* CdGa2Se4 [P-42m]: PBEsol+SOC calculated bandgap energy 0.97 eV [lab value: CdGa2Se4 (I-4): band gap 2.43 eV]
* Sr2PdCu [R3m, No. 160]: GGA-PBEsol (remark: without LO-TO splitting) highest phonon wavenumber at q = 0 (without LO–TO splitting) 201 cm^-1
* VCrPt4 [Pmmm, No. 47]: PBEsol+SOC N(E) within ~0.2 eV of EF 0.862 states/eV per atom, largest local spin magnetic moment μ_spin 1.712 Bohr magnetons, maximum absolute m_orb over all atomic sites 0.063 Bohr magnetons
* Ti3NbIr2 [Cmmm, No. 65]: GGA-PBEsol formation energy from the elements -0.68 eV atom⁻¹
* ScNbCo4 [F-43m], -1% biaxial strain in the (110) plane: r²SCAN mean atomic volume 12.5 Å³ per atom
* MnNiIrPt [Pmmm, No. 47]: GGA-PBEsol Poisson's ratio (Voigt–Reuss–Hill average) 0.281, polycrystalline longitudinal sound velocity 5.245 km/s, polycrystalline transverse sound velocity 2.896 km/s, Debye temperature from elastic constants 409.5 K
* Zr2Sn [P6_3/mmc, No. 194]: r2SCAN+SOC (remark: doubtful) N(E) within ~0.2 eV of EF 0.297 states/eV per atom
* WPt3S8 [P-3m1]: r2SCAN+rVV10 mean atomic volume 18.9 Å³ per atom